CoFe [P-3m1, #164], -1.5% biaxial strain in the (10-10) plane by PBEsol (remark: doubtful) → computed band gap 0.00 eV [measured: unstrained CoFe (phase not stated): band gap 0 eV (metallic, no gap)]
rock-salt RbI [Fm-3m] by HSE06@PBE → computed band gap 4.74 eV [measured: band gap 6.1 eV (rocksalt)]
AuAg [Pm], +2.25% shear strain between [010] and [001] by LDA (VWN) → computed band gap 0.00 eV
monoclinic InGaO3 by HSE06@PBE → computed band gap 3.06 eV [measured: band gap 3.3 eV (β-Ga2O3 type, approximate)]
PdVSi2 [Pmc21, #26] by PBE → computed band gap 0.00 eV
B3PAsSb [P3m1, #156] by HSE06@PBE → computed band gap 1.08 eV
4H-ZnS [P63mc, #186], +1.6% biaxial strain in the (0001) plane by RPBE → computed band gap 2.30 eV [measured: unstrained ZnS (4H, P63mc): band gap 3.85 eV]
Ba2Al4AsP3 [P21], -1% uniaxial strain along [100] by PBE+D4 → computed band gap 0.99 eV
La2NiO4 [Fmmm, #69], +3% shear strain between [110] and [001] by r²SCAN → computed band gap 1.25 eV [measured: unstrained La2NiO4 (phase not stated): band gap 4.0 eV]
monoclinic InSe, +2.25% uniaxial strain along [010], other dimensions held by PBE0@PBE → computed band gap 1.72 eV [measured: unstrained InSe (R3m): band gap 1.35 eV (at an unstated temperature, from exciton peaks in transmission)]
ordered InP0.5As0.5 [P-4m2, #115] by PBE (remark: doubtful: the gap is so narrow that the bands may be crossed or inverted) → computed band gap 0.14 eV
MgO [Fm-3m], +1.6% biaxial strain in the (111) plane, other dimensions held by GW (G₀W₀@PBE) → computed band gap 6.44 eV [measured: unstrained MgO (rock salt, Fm-3m): band gap 7.83 eV]